1. Nb1 Ru1 Si1 in F-43m, cubic: PBEsol heat of formation -0.33 eV atom⁻¹
2. β-molybdenum diboride: PET-OMat-S (machine-learned potential) mean atomic volume 9.2 Å³ per atom [observed: MoB2 (P6/mmm): volume = 8.27 Å³/atom (diffraction)]
3. cubic dirubidium sulfide, under 4 GPa: PBEsol mean atomic volume 32.1 Å³ per atom [observed: Rb2S (Fm-3m) at ambient pressure: volume = 37.31 Å³/atom (diffraction)]
4. La4 P1 Te3 in Pm-3m, cubic: PET-OMAD-S (machine-learned potential) polycrystalline transverse sound velocity 1.487 km/s, Debye temperature derived from elastic moduli 158.8 K
5. bcc elemental lithium: PBEsol maximum zone-centre vibrational frequency of the computational cell 337.0 cm-1, Poisson's ratio νH in the Hill approximation 0.363 [observed: Poisson's ratio = 0.381 (acoustic pulse-echo)]
6. cubic lutetium dihydride: PBE density of states N(E) averaged over approximately EF ± 0.2 eV 0.193 states/eV per atom, ⟨vF⟩ 7.218 10⁵ m/s, Hill-averaged shear modulus GH 61.95 GPa, Hill Young's modulus EH 152.5 GPa, C11 153.0 GPa, C12 65.26 GPa
7. B2 Ta1 Ti1 in P4/mmm, tetragonal, at the lattice parameters of TiTaC₂: PBEsol C13 122.7 GPa, C33 756.5 GPa, C44 112.5 GPa, polarization-averaged intraband plasma energy 6.752 eV, unscreened plasma energy in the basal plane 6.687 eV, unscreened plasma frequency along c 6.881 eV
8. defect chalcopyrite mercury gallium sulfide: BLYP+D3(BJ) electron effective mass m* 0.20 m₀
9. C4 Ta2 Ti1 V1 in P4/mmm, tetragonal: PBEsol bulk modulus 319 GPa
10. C1 Hf2 P1 in P-3m1, trigonal: r2SCAN (remark: without LO-TO splitting) highest phonon wavenumber at q = 0 (without LO–TO splitting) 533 cm-1
11. bcc elemental tantalum: PBE mean atomic volume 18.3 Å³ per atom [observed: volume = 18.06 Å³/atom (diffraction)]
12. Ni1 P4 Si3 in I-42m, tetragonal: LDA mean atomic volume 16.8 Å³ per atom [observed: volume = 17.22 Å³/atom (diffraction)]